Within DFT-r2SCAN, MgF2 (space group Imma, orthorhombic) (Imma input geometry) is found to have a computed minimum direct band gap of 7.341 eV. In the lab, MgF2 (P42/mnm) shows an optical gap of 11.8 eV (single crystal).

ZrRuN2 (space group R-3m, rhombohedral) (+1.5% strain applied along the [11-20] axis) was studied in LDA (VWN), where its computed minimum direct band gap equals 0.701 eV.

SiGe (space group I-4m2, tetragonal) ((001) in-plane biaxial strain of -2.4%) was studied in HSE06@PBE, where its computed minimum direct band gap equals 1.237 eV.

Within DFT-r2SCAN, ScInN2 (space group P4/mmm, tetragonal) is found to have a computed minimum direct band gap of 1.170 eV.

Within DFT-PBE, fluorite SiO2 is found to have a computed minimum direct band gap of 2.010 eV. In experiments on SiO2 (P42/mnm), the optical gap is 8.75 eV (single crystal, 290 K, optical absorption threshold).

ZrSiO4 (space group Pnc2) (on the lattice of ZrTiO4) was studied in WC, where its computed minimum direct band gap equals 3.031 eV.

A 2D sheet of GeSb2Se4 was studied in DFT-HSE06, where its computed minimum direct band gap equals 0.614 eV.

tetragonal BaC2 (space group I4/mmm) was studied in HSE06@PBE, where its computed minimum direct band gap equals 3.388 eV.

Within DFT-PBE, a sheet of InI (+1% uniaxial strain in its plane, at right angles to a shortest lattice vector, other dimensions held) is found to have a computed minimum direct band gap of 2.150 eV.

In2GaAsSb2 (space group Pmn21, orthorhombic) (+1.2% strain applied along the [100] axis) was studied in r2SCANh (remark: doubtful), where its computed minimum direct band gap equals 0.494 eV.

Within GW (G0W0@PBE), Ru4Ge3C (space group R3, rhombohedral) (+1.5% strain along [0001], no Poisson relaxation) (remark: doubtful: the step to a band edge, which was taken from another method's bands, may not hold here) is found to have a computed minimum direct band gap of 0.309 eV.

Within optB88-vdW, Sr2ZrTiO6 (space group I4/m, tetragonal) ((110) in-plane biaxial strain of +3%) is found to have a computed minimum direct band gap of 2.489 eV.